Computed values

SnKP in P6₃mc, with the lattice vectors of KSnAs by PBEsol (remark: without LO-TO splitting) -> top zone-centre optical mode 288 cm⁻¹
GaBAsSb in R3m, under biaxial strain of +2.4% in the (0001) plane, other dimensions fixed by MACE-MPA-0 (machine-learned potential) (remark: without LO-TO splitting) -> top zone-centre optical mode 383 cm⁻¹
gamma-AlTi by LDA (remark: without LO-TO splitting) -> top zone-centre optical mode 318 cm⁻¹
MgZnTe2 in P-4m2 by PBEsol (remark: without LO-TO splitting) -> top zone-centre optical mode 276 cm⁻¹
InCu₂Hf in Fm-3m by PBEsol (remark: without LO-TO splitting) -> top zone-centre optical mode 176 cm⁻¹
delafossite AlCuO₂ in R-3m, +0.75% uniaxial strain parallel to [11-20] by PBEsol (remark: without LO-TO splitting) -> top zone-centre optical mode 752 cm⁻¹ [experiment: unstrained AlCuO2 (delafossite 3R, R-3m): highest zone-centre phonon = 773 cm⁻¹ (powder, 300 K, Raman spectroscopy)]
B2 AuLu in Pm-3m by PET-OMAD-S (machine-learned potential) (remark: without LO-TO splitting) -> top zone-centre optical mode 80 cm⁻¹
hexagonal close-packed Lu, (0001)-plane biaxial strain: +1% by MACE-MPA-0 (machine-learned potential) (remark: without LO-TO splitting) -> top zone-centre optical mode 69 cm⁻¹